compound; symmetry; system; method; remark; result; experiment
layered lithium cobaltate; R-3m, rhombohedral; -; HSE06; -; computed VBM–CBM gap 4.28 eV; -
LiAg3O4; Pm-3n; -; r²SCAN; -; atomic volume 12.4 Å³/atom; -
PbMg₃Zn₂₀O₂₄; R3, rhombohedral; -; HSE06; -; computed VBM–CBM gap 2.08 eV; -
La₆W₇O₃₀; R-3, rhombohedral; -; r2SCAN+U; -; bulk modulus K 123 GPa; -
ThSiS4; I41/acd; -; HSE06; -; computed VBM–CBM gap 3.40 eV; -
W₃Ga; P4/nmm, tetragonal; -; r²SCAN; -; magnetic moment per atom 0.00 μ_B/atom; -
HoGa2; P6/mmm; (10-11) surface; r²SCAN; -; r2SCAN E_ads(H₂, molecular) -0.23 eV; -
Sr₂BiScO₆; P2₁/c, monoclinic; -; HSE06; -; computed VBM–CBM gap 3.70 eV; -
CsK₂; Fd-3m, cubic; -; PBEsol; -; atomic volume 84.1 Å³/atom; CsK2 (P63/mmc): volume 87.50 Å³/atom (diffraction)
V₂O₅ (vanadia); Pnma, orthorhombic; scheme: MBD-FI, parts: layers; HSE06+TS (on r2SCAN+U+rVV10's structures); -; HSE06+TS exfoliation energy 28.7 meV/Å^2; -
Co₈Al₇; P4/m, tetragonal; -; r²SCAN; -; magnetic moment per atom 0.22 μ_B/atom; -
BaLaS₂; R-3m, rhombohedral; -; r²SCAN; -; magnetic moment per atom 0.00 μ_B/atom; -
Na₃AgAl₄O₈; P-4, tetragonal; -; HSE06; -; computed band gap including spin-orbit coupling 3.82 eV; -
TaSbO₅; Cc, monoclinic; -; r²SCAN; -; atomic volume 11.8 Å³/atom; -
GdLuGaAlO6; P21; -; HSE06; -; "computed direct gap Eg^dir 6.71 eV; calculated density 8.25 g cm⁻³; formation energy ΔEcp relative to the most competing phases 41 meV atom⁻¹"; -
4H-carborundum; P6₃mc, hexagonal; -; r²SCAN; -; "modulus of rigidity 202 GPa; Young's modulus of elasticity 468 GPa"; "Young's modulus 453 GPa (4-layer polytype, ceramic, mixed 4H/6H, powder with 1.69 wt% O, 3.20 g/cm3); SiC (phase not stated): shear modulus 192 GPa (ceramic, armour-grade tile, density 3.154 g/cm3, ultrasonic)"
LuAlTeS₂; R-3m, rhombohedral; -; HSE06+D3; -; computed VBM–CBM gap 2.41 eV; -
LiTeOF5; P1; -; HSE06; -; computed VBM–CBM gap 4.78 eV; -
rhombohedral perovskite lanthanum aluminum oxide(11-20) surface; -; -; r²SCAN; about 1.3 eV less on a face of like energy; "CBM depth below vacuum (semi-local functional) 2.26 eV; IE (semilocal DFT) 6.78 eV"; -
Zr₁₀Pb₃B₁₄Bi; P3m1, trigonal; -; r²SCAN; -; formation enthalpy -0.84 eV per atom; -
CeGeAsO₆; P312, trigonal; -; r²SCAN; -; bulk modulus K 169 GPa; -
Hf₂Sn(100) surface; C2/m, monoclinic; -; r²SCAN; -; surface formation energy 1.57 J m⁻²; -
MgSi₂O₅; P2/c, monoclinic; -; r²SCAN; -; bulk modulus K 87 GPa; -
tetradymite-type Sb₂Te₂Se; R-3m, rhombohedral; -; HSE06; -; "computed direct gap Eg^dir 0.21 eV; computed band gap including spin-orbit coupling 0.15 eV"; band gap 0.34 eV (296 K, optical transmission)
B₄AsP₃(10-11) surface; P3m1, trigonal; -; r2SCAN+rVV10; may be polar; surface formation energy 2.01 J m⁻²; -
RaPdSi; Pnma; (101) surface; r²SCAN; -; surface formation energy 0.59 J m⁻²; -
BaLa₂Sc₂Si₂S; P4/nmm, tetragonal; -; r²SCAN; -; "calculated density 4.45 g cm⁻³; E_coh 4.88 eV per atom; total DOS at the Fermi energy 0.578 per eV per atom"; -
Pt₄Ge₂SiB(001) surface; P2₁, monoclinic; -; PBEsol; -; surface formation energy 1.21 J m⁻²; -
LaC₉(001) surface; R-3m, rhombohedral; -; r2SCAN+D4; -; surface formation energy 0.19 J m⁻²; -
BaNi₄O₈(0001) surface; R-3m, rhombohedral; -; r²SCAN; -; ionization potential 2.13 eV; -
BaCu₂TiS₄; P222₁, orthorhombic; -; r2SCAN+rVV10; -; "modulus of rigidity 22 GPa; Young's modulus of elasticity 58 GPa"; -
Sc₃BO₆(021) surface; Pnma, orthorhombic; -; r²SCAN; -; ionization potential 7.08 eV; -